formula  symmetry  system  method  remark  result  experiment
rhombohedral BiFeO3  -  -  hybrid DFT (HSE06)  -  theoretical minimum direct band gap 3.567 eV; largest local spin magnetic moment μ_spin 4.065 μB  ordered moment 3.9 μB (for Fe, give or take 0.2, including the spin that spreads onto neighbouring oxygen, at 5 K, by inelastic neutron scattering, on a single crystal)
C8H6Se2  P2_1/c, No. 14  pressure: 3 GPa  DFT (LDA)  doubtful  electron effective mass m* 1.41 m₀  -
Co3NiGa2  P-3m1, No. 164  in the Rh3NiGa2 lattice  DFT (r2SCAN)  -  density of states within about 0.2 eV of the Fermi energy 1.066 states/eV per atom; spin polarization near the Fermi level -63.20 %; largest local spin magnetic moment μ_spin 1.479 μB  -
InScAl2N4  P3m1  -  AK13  -  hole effective mass m_h* harmonically averaged over directions 0.737 m₀  -
OBr2  I4_1/amd, No. 141  pressure: 0.5 GPa  rev-vdW-DF2  -  density of states within about 0.4 eV of the Fermi energy 0.495 states/eV per atom  -
NbVSe4  Pm, No. 6  -  DFT (LDA)  -  density of states within about 0.2 eV of the Fermi energy 0.914 states/eV per atom; spin polarization near the Fermi level -11.21 %; largest local spin magnetic moment μ_spin 0.523 μB  -
AgCu  P4/mmm  +2% uniaxial strain along [100]  MN12-SX  -  density of states within about 0.2 eV of the Fermi energy 0.231 states/eV per atom; average v_F 15.13 10⁵ m/s  -
WNi7  Fm-3m, No. 225  under uniaxial strain of +1.6% in the [111] direction  DFT-PBEsol  doubtful  net magnetization 0.04 μ_B/atom  -
AgCu2GaTe4  I-42m, No. 121  -  DFT-PBEsol  -  volume 26.8 Å³ per atom  -
Ga6AlNSb6  Imm2, No. 44  -  PET-OMAD-S (machine-learned potential)  -  E_f -0.08 eV/atom  -
CS2  Cmce, No. 64  -1.6% (001) biaxial strain  rVV10  -  volume 24.5 Å³ per atom  -
Pb3Te2Br2  C2/m  -  DFT (r2SCAN)  -  volume 38.3 Å³ per atom  -
YCu2As2Te2O4  I4/mmm  -  rev-vdW-DF2  -  theoretical bandgap 0.00 eV  -
CSe2  Cmce  at 3 GPa  r2SCAN+D3(BJ)  -  hole effective mass m_h* harmonically averaged over directions 0.462 m₀  -
BaAu2  Imma  on the lattice of BaHg2  hybrid DFT (HSE06)  -  bulk elastic modulus 23 GPa  -
Hg4CdSe4Te  Imm2, No. 44  -  optPBE-vdW  -  volume 32.3 Å³ per atom  -
Hf4AlC2Se  P-6m2, No. 187  +0.75% (0001) biaxial strain  DFT (r2SCAN)  -  lattice strain Δd/d_0 of the (0001) planes -0.420 %  -
Pb4H6Cl10Si4  P-1, No. 2  -  r2SCAN+D3(BJ)  -  volume 25.7 Å³ per atom  -
InAuAs2  C2/m, No. 12  +1.6% biaxial (001) strain at constant perpendicular cell length  PET-OMat-S (machine-learned potential)  -  strain-induced change in total energy 4.867 meV atom⁻¹; average in-plane normal stress (+ tensile, − compressive) 2.009 GPa  -
Ba2ZnS3  Pnma  +1.6% biaxial strain in the (001) plane, other dimensions held  optB88-vdW  -  hole effective mass m_h* harmonically averaged over directions 0.705 m₀  -
CsICl6  R-3  -4.5% biaxial strain in the (0001) plane  DFT (r2SCAN)  -  volume 29.1 Å³ per atom  -
LiH3O2  C2/m, No. 12  -1.5% (001) biaxial strain  DFT (LDA)  -  electron effective mass m* 0.53 m₀  -
VPtGa  P6_3/mmc, No. 194  -  DFT-PBEsol  not the ground state; doubtful; without LO-TO splitting  ω_max(Γ) 242 cm⁻¹  -
Mn2PdNiSb2  R3m, No. 160  +2% biaxial (0001) strain at constant perpendicular cell length  DFT (LDA)  -  net magnetization 1.34 μ_B/atom  -